crystal  space group  system  method  remark  result  experimental value
tetragonal TaSn2  I4/mcm  -  r²SCAN  -  a 6.942 Å; unit-cell edge length c 5.552 Å; ρ_calc 10.38 g/cc; avg. NN distance r_NN 2.896 Å; average nearest-neighbor distance around Ta (CN = 10) 2.920 Å  -
tetragonal ZnCN2  I-42d  -  PBEsol  -  m_e* 0.82 m₀  -
Pd8InGa2  Immm  (001) surface, 12.1 Å film  HSE06  -  work function 4.76 eV  -
tetragonal Mg3TiRh4  P4/mmm  Pt at the Rh position, 1 out of 16  r²SCAN  -  ΔE_sub -0.83 eV  -
ZrCuAl  P-6m2  neutral B interstitial, 36-atom cell  HSE06  -  near-Fermi-level density of states (DOS, window half-width ≈ 0.4 eV) 0.400 states/eV per atom  -
trigonal SnB2O3F2  P31m  -  r2SCAN+rVV10  -  ΔH_f -2.57 eV/atom  -
hexagonal IrAl3  P63/mmc  As at the Ir position, 12.5% As doping  r2SCAN+SOC  -  near-Fermi-level density of states (DOS, window half-width ≈ 0.4 eV) 0.203 states/eV per atom  -
orthorhombic CaPtAl4  Cmcm  -  PBEsol  -  Debye temperature (elastic) 381.3 K  -
trigonal PbBiSbO6  P312  -  PBEsol  -  m_e* 0.43 m₀  -
monoclinic In2Ti2O7  C2/m  -  MS-B86bl  doubtful: it includes the strain energy of another functional's geometry  ΔH_f -2.26 eV/atom  -
Ag6Al  R-3  -  PBEsol  -  ΔH_f -0.06 eV/atom  -
orthorhombic SrSnO3  Pnma  Ag at the Sr position, 1 out of 8  MGGAC  -  net μ_spin per cell 1.029 Bohr magnetons; largest single-site spin moment (m_max) 0.418 Bohr magnetons  -
monoclinic NbWS2Se2  C2/m  2D sheet, 2-layer stack  r2SCAN+D3(BJ)  -  work function 5.73 eV  -
tetragonal KAg2PSe4  I-42m  -  MS0  -  hole eff. mass (directional harmonic avg.) 0.536 m₀  -
SrCuSeF  P4/nmm  (100) surface, 4.0 Å film  HSE06  -  theoretical E_g (direct) 1.873 eV  SrCuSeF (P4/nmm): optical gap 2.8 eV (at an unstated temperature, by optical transmission, on a film)
tetragonal HfZr2SnO8  P-42m  -  PBEsol  -  Debye temperature (elastic) 406.7 K  -
Ti3Sb  Pm-3m  (111) surface, 4.7 Å film  r²SCAN  -  E_surf 1.43 J m⁻²  -
trigonal SrY2S3  P-3m1  (11-20) surface, thickness t = 5.9 Å  PBEsol  -  near-Fermi-level density of states (DOS, window half-width ≈ 0.2 eV) 0.436 states/eV per atom  -
Ca3RhCu  Pmmn  (001) surface, 12.9 Å film  HSE06  -  work function 3.13 eV  -
rhombohedral Y2SiSe  R-3m  (11-20) surface, thickness t = 12.1 Å  optB86b-vdW  -  work function 3.84 eV  -
triclinic AuAsTe  P-1  -  LDA  -  near-Fermi-level density of states (DOS, window half-width ≈ 0.4 eV) 0.365 states/eV per atom  -
SrIrNiSb2  P4/nmm  (100) surface, 13.6 Å film  HSE06  -  theoretical electronic band gap 0.00 eV  -
TaNb5W2  I4/mmm  (100) surface, 11.4 Å film  WC  -  theoretical electronic band gap 0.00 eV  -
orthorhombic UBN  Cmcm  (100) surface, thickness t = 5.3 Å  HSE06  -  near-Fermi-level density of states (DOS, window half-width ≈ 0.2 eV) 0.447 states/eV per atom  -